DFT results

[r2SCAN] Ba2IrO4 (I4/mmm), -1.5% uniaxial strain along [110]: DOS within ~0.2 eV of EF = 0.495 states/eV per atom, strain energy = 1.941 meV atom⁻¹, uniaxial normal stress (compression negative) = -2.728 GPa
[HSE06] Mg₄P₆Sb₁₂S (I-43m, no. 217): E_f = 0.15 eV per atom
[TPSS] t-HfO₂: volume = 11.0 Å3/atom [lab value: HfO2 (P21/c): volume 11.53 Å³/atom (diffraction)]
[PET-MAD-S 1.6 (machine-learned potential)] Sc₂Pd₂CuAu (Amm2, no. 38): softest optical mode frequency at q = 0 (negative if unstable) = 22.14 cm^-1
[PBEsol] Heusler Co₂MnGa, (111) biaxial strain, ε = +1%: volume = 11.3 Å3/atom
[HSE06] ScGaAlN₃ (I4mm, no. 107), under an applied pressure of 16 GPa: computed electronic band gap = 1.84 eV
[LDA] La₂InSi (Fm-3m, no. 225): E_f = -0.44 eV per atom
[PET-OMat-S+D3(BJ) (machine-learned potential)] KCdP (P4/nmm, no. 129) (remark: without LO-TO splitting): highest optical phonon frequency at Γ = 258 cm^-1
[PBEsol] Al₅N₂P₂As (Imm2, no. 44) (remark: without LO-TO splitting): highest optical phonon frequency at Γ = 602 cm^-1
[MACE-MPA-0 (machine-learned potential)] Nb₃Co (Fm-3m, no. 225) (remark: without LO-TO splitting): highest optical phonon frequency at Γ = 215 cm^-1
[SG4] Ti₄CN₂ (I4/mmm, no. 139): E_f = -1.40 eV per atom
[r2SCAN+D3(BJ)] Al₄GeSb₂Te (I-42m, no. 121) (remark: doubtful): electron effective mass m* = 0.27 mₑ
[PBEsol] CuHg₂AlSe₄ (I-42m, no. 121): volume = 24.8 Å3/atom
[r2SCAN+D3(BJ)] MgAl₂SnO₆ (P-3m1, no. 164): softest optical mode frequency at q = 0 (negative if unstable) = 59.25 cm^-1, average κL at room temperature = 28.72 W/m-K, κ_lat ⊥ c at room temperature = 41.65 W/m-K, directionally averaged lattice thermal conductivity at room temperature without isotope scattering = 29.69 W/m-K
[optB86b-vdW] Ta₃Ru (Immm, no. 71): DOS within ~0.2 eV of EF = 0.564 states/eV per atom, mean carrier speed at the Fermi energy = 4.998 10⁵ m/s
[r2SCAN+D3(BJ)] TiMoReS₆ (Cm, no. 8): unit-cell edge length a = 15.27 Å, lattice parameter b = 3.188 Å, cell length c = 7.088 Å, calculated density = 5.384 g/cm3, mean nearest-neighbour distance = 2.385 Å, β (conventional cell) = 111.0 deg
[r2SCAN] TaNb₂Cr₂Mo (Cmmm, no. 65), (010) biaxial strain, ε = +2.4% (remark: without LO-TO splitting): highest optical phonon frequency at Γ = 246 cm^-1
[N12] LiNbOsSi (F-43m, no. 216) (remark: doubtful: the gap is so narrow that the bands may be inverted): electron effective mass m* = 0.32 mₑ
[SevenNet-0 (machine-learned potential)] La₂RhNiB₂N₂ (P-4m2, no. 115): bulk elastic modulus = 164 GPa
[PET-OMAD-S (machine-learned potential)] BeRu3Ti4 (Im-3m): aggregate shear-wave velocity VS = 3.361 km s⁻¹, elastic Debye temperature θD = 465.2 K
[SevenNet-0 (machine-learned potential)] Ag₂ZnF₄ (I-4, no. 82): softest optical mode frequency at q = 0 (negative if unstable) = 26.53 cm^-1
[GW (G₀W₀@r2SCAN)] Au₃TaS₄ (P-43m, no. 215): computed electronic band gap = 1.17 eV
[HSE06] NbAu₄ (I4/m, no. 87): volume = 17.3 Å3/atom
[LDA] Sb3Se2 (R-3m): volume = 26.6 Å3/atom
[HSE06] CdAgCu (I4mm, no. 107): computed electronic band gap = 0.00 eV
[PBEsol] Sc2LaAl9 (R-3m): bulk elastic modulus = 84 GPa
[PBEsol] V₅Pt (Cmmm, no. 65): softest optical mode frequency at q = 0 (negative if unstable) = 155.9 cm^-1
[PBEsol] Ta₄RuCo (I422, no. 97): calculated density = 15.33 g/cm3, mean nearest-neighbour distance = 2.603 Å, unit-cell edge length a = 6.137 Å, cell length c = 5.084 Å, average distance from the Ru site to its 10 nearest neighbors = 2.615 Å
[HSE12] CsRbK₂Cd₄As₄ (C2/m, no. 12): computed electronic band gap = 0.65 eV
[PET-OMat-S (machine-learned potential)] SrAu₅ (P6/mmm, no. 191): volume = 21.9 Å3/atom [lab value: volume 21.10 Å³/atom (diffraction)]
[HSE06] A15 Mo₃Ge (Pm-3n, no. 223) (remark: doubtful: it includes the strain energy of another functional's geometry): E_f = -0.17 eV per atom [lab value: formation enthalpy -21 kJ/mol]
[HSE06] Fr2Na3I2Br3 (C2/m): E_f = -1.68 eV per atom